Computed values

| Formula | Space group | System | Method | Remark | Result | observed |
|---|---|---|---|---|---|---|
| Ag2GeTe2Se | Cmc21 | electrons | r2SCAN + spin-orbit coupling | The undoped crystal's own electrons and holes change the coefficient by 10 μV/K or more up to 10¹⁹ per cm³ at 600 K and up to 10²⁰ at 900 K, and the second set's often at heavier doping and lower temperature too. Those values hang on the gap, and on giving electrons and holes the same relaxation time. r2SCAN usually makes a gap too narrow. HSE06 gives these bands a gap of 0.53 eV | peak τ-scaled power factor σS²/τ at 300 K under the constraint abs(S) ≥ 100 μV K⁻¹ 1.1 ×10¹⁰ W/(m K² s) | - |
| 2H-gallium monoarsenide | - | - | r²SCAN | - | explicit (electron-phonon) part of the temperature derivative of the energy gap at 300 K -0.23 meV/K; constant-volume zero-point band-gap renormalisation -31 meV; constant-volume vibrational band-gap renormalisation at 300 K -83 meV | - |
| Cu₂TiS₃ | C2/m | mobile electrons | HSE06 + spin-orbit coupling | - | thermoelectric power at 600 K and a carrier density of 1e+18 cm⁻³ -644 μV K⁻¹; thermoelectric power at 600 K and a carrier density of 1e+19 cm⁻³ -446 μV K⁻¹; thermoelectric power at 600 K and a carrier density of 1e+20 cm⁻³ -250 μV K⁻¹; thermoelectric power at 600 K and a carrier density of 1e+21 cm⁻³ -63 μV K⁻¹ | - |
| Zr₃Ni₄Bi₂Sb₂ | I-42m | - | HSE06 + spin-orbit coupling | - | undoped electrical conductivity over relaxation time at 300 K 2.5e-05 ×10¹⁸ per Ω m s; undoped electrical conductivity over relaxation time at 600 K 0.024 ×10¹⁸ per Ω m s; undoped electrical conductivity over relaxation time at 900 K 0.30 ×10¹⁸ per Ω m s | - |
| SrCaMgSi2O7 | P21 | - | r²SCAN | signs depend on the cell's orientation | e34 component of the piezoelectric stress tensor -0.09 C m⁻²; e36 component of the piezoelectric stress tensor 0.19 C m⁻² | - |
| Sm3CuSiS7 | P63 | - | r²SCAN | - | static dielectric constant κ 14.7 | - |
| AlSiAsSe | P3m1 | evaluated at temperature T = 600 K | r2SCAN+rVV10 | - | lattice thermal conductivity 13 W/mK; kL (no isotope scattering) 13 W/mK; lattice thermal conductivity including grain-boundary scattering (100 nm grains) 7.5 W/mK; phonon thermal diffusivity 7.8 mm²/s; constant-volume heat capacity 1.67 MJ/(m³ K); heat-capacity-weighted anharmonic linewidth (% of frequency) 1.1 | - |
| IrTa(PO₄)₃ | P1 | - | r2SCAN and HSE06 | - | largest longitudinal component of the piezoelectric stress tensor in any direction 0.49 C m⁻²; longitudinal piezoelectric d constant maximised over direction 3.6 pC/N; largest shear component of the piezoelectric strain tensor 7.9 pC/N; magnitude of the hydrostatic piezoelectric strain constant 2.7 pC/N; effective g33 along the optimum direction 42.1 mV m/N; highest electromechanical coupling constant K² (thickness mode) 1.9 % | - |
| SrCaZnSbAs | Cmc2₁ | evaluated at temperature T = 300 K | r2SCAN+rVV10 | - | lattice thermal conductivity κL of an individual 100 nm crystallite along the a axis 2.5 W/mK; intragrain lattice thermal conductivity along b for a grain size of 100 nm 1.4 W/mK; c-axis κph within one 100 nm crystallite 1.6 W/mK | - |
| Co2SiO4 | Pnma | - | r2SCAN+U | - | highest phonon frequency ω_max 1019 cm-1; highest zone-centre LO frequency 1019 cm-1; average phonon frequency ⟨ω⟩ 419 cm-1; first-moment Debye temperature 803 K; widest phononic band gap 217 cm-1; energy of zero-point lattice vibrations 77.8 meV per atom | Debye temperature = 548 K (single crystal, from elastic constants, mean sound speed from measured single-crystal elastic constants) |
| SrMgPt | Pnma | - | r²SCAN | - | wavenumber shift per unit pressure of the highest-lying mode 6.0 cm-1/GPa; Grüneisen parameter of the highest-frequency mode 1.39; minimum of −∂ln ωi/∂ln V over modes with ωi ≥ 50 cm-1 1.0; incompressibility 56 GPa | - |
| BaCaMgSbAs | Cmc2₁ | - | r2SCAN+rVV10 | - | specific heat cv at 298 K 0.299 J/g·K | - |